DFT results

| Compound | Symmetry | Functional | Remark | Result | measured |
|---|---|---|---|---|---|
| B2 TlCl | - | DFT-PBEsol | - | isotropic shear modulus 11.7 GPa; isotropic Young's modulus 31.0 GPa; isotropic Poisson's ratio 0.328; elastic constant C11 47.7 GPa; elastic constant C12 21.3 GPa; elastic constant C13 21.3 GPa | shear modulus 9 GPa, Young's modulus 24 GPa, Poisson's ratio 0.33, C11 40.1 GPa (single crystal), C12 15.3 GPa (single crystal) |
| AlBr3 | #14 | HSEsol | it relaxed far from the starting structure | lattice constant a 7.323 Å; lattice constant b 10.192 Å; lattice constant c 8.617 Å; cell angle β 94.54 degrees | - |
| CsCl-type YIr | - | RPBE | - | volume 20.6 Å³/atom | volume 19.65 Å³/atom (diffraction) |
| rock-salt MgS | #225 | PBE0 | - | isotropic shear modulus 56.0 GPa; isotropic Young's modulus 136 GPa; isotropic Poisson's ratio 0.215; elastic constant C11 150 GPa; elastic constant C12 44.6 GPa; elastic constant C13 44.6 GPa | - |
| Pb2V2O5(SeO3)2 | #2 | MS2 | - | formation energy -1.59 eV/atom | - |
| Na2B8O13 | #14 | HSE06+D3 | - | volume 10.3 Å³/atom | volume 10.47 Å³/atom (diffraction) |
| stannite Cu2ZnGeSe4 | #121 | DFT-r2SCAN | - | volume 21.8 Å³/atom | volume 21.73 Å³/atom (diffraction) |
| zinc-blende HgSe | F-43m | RPBE | - | longitudinal speed of sound 2.74 km/s; transverse speed of sound 1.38 km/s; Debye temperature 142 K | Debye temperature 151 K |